Crystal; Symmetry; Case; experimental value; Method; Computed E_g (direct) [eV]
KLaO2; R-3m; ε_biax = +3.6% in the (10-10) plane, all other strains zero; -; DFT (LDA); 3.634
Mg5ZnTe6; P31m; on the lattice of ZnCd5Te6; -; DFT-PBEsol; 2.085
Sb2Se2Te; R3m; +1.5% biaxial strain in the (0001) plane; -; LAK; 0.354
PdZnP4; Pc; -3% uniaxial strain along [001]; -; DFT-PBE; 0.755
ordered In0.5Ga0.5P; P-4m2; same cell size and shape as InAlP2; unstrained In0.5Ga0.5P (alloy, F-43m): band gap 1.9 eV (295 K); HSEsol; 1.739
cotunnite-type calcium hydride; Pnma; -; -; vdW-DF-C09; 3.748
γ-silicon nitride; -; -; band gap 5.05 eV (γ, spinel); LAK; 4.495
perovskite KTO; -; ε_biax = -3.6% in the (001) plane, all other strains zero; unstrained KTaO3 (Pm-3m): smallest direct gap 4.35 eV (single crystal, spectroscopic ellipsometry); GW (G0W0@LDA); 4.454
3R-molybdenum disulphide; -; -; -; GW (G0W0@PBE); 2.256
ZrSiC2; R3m; +2.25% strain applied along the [0001] axis; -; GLLB-SC; 1.970
β-gallium(II) selenide; P63/mmc; -; smallest direct gap 1.97 eV (powder, diffuse reflectance); HSE06@PBE; 1.561
ordered PbHf0.5Ti0.5O3; Pmm2; -; -; AM05; 2.412
ordered Mg1.5Zn0.5GeO4; R-3m; -; -; hybrid DFT (HSE06); 4.186
MgZn2O3; P3m1; -; MgZn2O3 (alloy, P63mc): band gap 3.99 eV (film, optical transmission); HSE06@PBE; 3.089
PbCdSe2; Cm; same cell size and shape as PbZnSe2; -; r²SCAN+rVV10; 1.324
Al2Se2ClBr; Pmm2; +2.4% biaxial strain in the (001) plane; -; DFT (r2SCAN); 1.946